monoclinic ordered Ge0.5Sn0.5S (space group C2/m, no. 12) | PBEsol | E_f -0.36 eV/atom
tetragonal RbZnAs (space group P4/nmm, no. 129) | N12 | elastic stiffness constant C44 10.42 GPa | νH 0.154 | longitudinal wave velocity of the polycrystalline aggregate 2.625 km/s | isotropic aggregate VS 1.678 km/s | Debye temperature derived from elastic moduli 184.6 K
monoclinic SrAl2O4 (space group C2, no. 5) | r2SCAN+D3(BJ) | computed Eg^dir 5.020 eV [lab value: SrAl2O4 (P21): optical gap 6.5 eV (onset of fundamental absorption in VUV spectra)]
trigonal Si3C (space group P-3m1, no. 164) | HSE06 | cell volume per atom 14.6 A^3/atom